MACE-MPA-0+D3(BJ) (machine-learned potential) predicts that BeZn3Te4 (space group P-4m2, No. 115) has an atomic volume of 26.9 Å3/atom.

HISS predicts that Mg2ZnCdSe4 (space group Cm, No. 8) has an atomic volume of 25.8 Å3/atom.

DFT (r2SCAN) gives CaNiAg4 (space group P-6m2) an atomic volume of 19.3 Å3/atom.

DFT (r2SCAN) predicts that Au2Ni3AgIn2 (space group C222, No. 21) has an atomic volume of 15.4 Å3/atom.

In the lab, unstrained InS (Pnnm) shows a volume of 23.29 Å³/atom (diffraction). N12 predicts that InS (space group Pnnm, No. 58) (ε_biax = -0.5% in the (100) plane) has an atomic volume of 24.6 Å3/atom.

optPBE-vdW predicts that Zr2NbIr2 (space group Immm, No. 71) has an atomic volume of 19.5 Å3/atom.

DFT (r2SCAN) predicts that Sc3ZrCu2 (space group P4/mmm, No. 123) (ε_biax = +1.2% in the (001) plane) has an atomic volume of 19.5 Å3/atom.

Experiment gives unstrained HfGe2 (Cmcm) a volume of 18.03 Å³/atom (diffraction). MACE-MPA-0 (machine-learned potential) gives C49 HfGe2 (uniaxial strain ∥ [001]: -2%) an atomic volume of 17.7 Å3/atom.

DFT (LDA) predicts that AlSH (space group P1, No. 1) has an atomic volume of 17.6 Å3/atom.

BEEF-vdW predicts that Ta2CSeTe (space group Cm, No. 8) has an atomic volume of 19.1 Å3/atom.

When InTe (Fm-3m) is measured, the volume is 29.22 Å³/atom (diffraction). PET-MAD-S 1.6+D3(BJ) (machine-learned potential) predicts that InTe (space group P-3m1, No. 164) has an atomic volume of 35.0 Å3/atom.

HISS gives Hf2Ge (space group I4/mcm, No. 140) (ε_biax = -3% in the (001) plane) an atomic volume of 18.5 Å3/atom.